Calculated properties

In the lab, Si0.5Ge0.5 (diamond-type random alloy, Fd-3m) shows a highest zone-centre phonon of 490 cm⁻¹ (film, 300 K, Raman scattering). GeSi in Pmna was studied in Tersoff (force field) (remark: without LO-TO splitting), where its top zone-centre optical mode equals 518 1/cm.
Al₂Nb₃Rh₆Ti in P-3m1 was studied in PET-OMat-S (machine-learned potential) (remark: without LO-TO splitting), where its top zone-centre optical mode equals 332 1/cm.
BaAl2HfO6 in R32 was studied in MACE-MPA-0+D3(BJ) (machine-learned potential) (remark: without LO-TO splitting), where its top zone-centre optical mode equals 757 1/cm.
ZrAlB4 in Pmmm (+1% biaxial strain in the (001) plane) was studied in DFT-LDA (remark: without LO-TO splitting), where its top zone-centre optical mode equals 958 1/cm.
AlInN₂ in P3m1 was studied in GGA-PBE (remark: without LO-TO splitting), where its top zone-centre optical mode equals 740 1/cm.
S₃Te₂Zn₅ in I-4m2 was studied in PET-OMat-S (machine-learned potential) (remark: without LO-TO splitting), where its top zone-centre optical mode equals 291 1/cm.
Within PET-OMAD-S (machine-learned potential), LiSb2 in Pa-3 (remark: without LO-TO splitting) is found to have a top zone-centre optical mode of 425 1/cm.
Within GGA-PBEsol, copper aluminum telluride in P3m1 (remark: without LO-TO splitting) is found to have a top zone-centre optical mode of 347 1/cm.